Computed values

Task: estimate the HSE result for the magnesium manganese fluoride MgMnF4 in Cmmm, No. 65.
Answer: largest spin moment on one atom 4.651 μB

Task: estimate the GGA-PBEsol result for InAlGa2As2Bi2 in Pm, No. 6 (fixed InAlGa2As2Sb2 cell).
Answer: mean distance to the nearest neighbour 2.515 Å and mean distance from the Bi site to its 4 nearest neighbours 2.717 Å

Task: estimate the GFN1-xTB (tight binding) result for the ruthenium nickel silicide RuNi3Si4 in Pm, No. 6.
Answer: volume 14.2 Å³ per atom

Q: What does revPBE give for Al2NP in P-4m2?
A: The lowest optical phonon at the zone centre (negative if imaginary) is 207.6 cm⁻¹.

Q: What does LDA (VWN) give for ordered InCl0.5I0.5 in Amm2, No. 38 (biaxially strained by +1.2% in the (001) plane)?
A: The hole mass (harmonic mean over directions) is 0.344 m_e.

Task: estimate the LDA result for Fe5Ni3 intermetallic in Cmmm, No. 65 (biaxially strained by -1.2% in the (100) plane).
Answer: lattice constant a 4.845 Å, lattice constant b 13.80 Å, lattice constant c 2.375 Å, density 9.524 g/cm³, mean distance to the nearest neighbour 2.375 Å and shortest distance from Fe to its first shell of neighbours 2.375 Å

Task: estimate the PBE+D3 result for the sodium cadmium bromide Na6CdBr8 in Fm-3m, No. 225.
Answer: volume 27.8 Å³ per atom

Task: estimate the LDA result for the cadmium silicide CdSi2 in R-3m, No. 166.
Answer: volume 18.8 Å³ per atom

Task: estimate the r²SCAN result for Sb2O5 in P21/c, No. 14 (biaxially strained by +0.8% in the (100) plane).
Answer: longest distance from O to its first shell of neighbours 2.150 Å and strain normal to the (100) plane -0.612 %

Q: What does WC give for Sc3Al2N5 in R-3m?
A: The hole mass (harmonic mean over directions) is 0.459 m_e.

Task: estimate the GGA-PBE result for CuPt-ordered In0.5Ga0.5As in R3m, No. 160 (remark: without LO-TO splitting).
Answer: highest zone-center phonon 235 cm⁻¹

Task: estimate the MACE-MPA-0 (machine-learned potential) result for the silver niobium sulfide Ag3NbS4 in P-43m, No. 215.
Answer: longitudinal speed of sound in a polycrystal 3.070 km/s, transverse speed of sound in a polycrystal 1.674 km/s and elastic Debye temperature 180.9 K

Task: estimate the GGA-PBEsol result for the calcium titanium tin oxide Ca2TiSnO6 in I4/m, No. 87.
Answer: electron effective mass 0.75 electron masses

Q: What does SevenNet-l3i5 (machine-learned potential) give for ThOSe in P4/nmm?
A: The volume is 19.4 Å³ per atom.
When it is measured, the volume is 19.10 Å³/atom (diffraction).

Q: What does GGA-PBEsol give for the iridium cobalt silicide IrCoSi4 in R-3m, No. 166?
A: The volume is 13.8 Å³ per atom.

Task: estimate the GGA-PBE result for ordered Ge0.75Si0.25 in P-6m2, No. 187 (under uniaxial strain of +2% in the [0001] direction) (remark: without LO-TO splitting).
Answer: highest zone-center phonon 425 cm⁻¹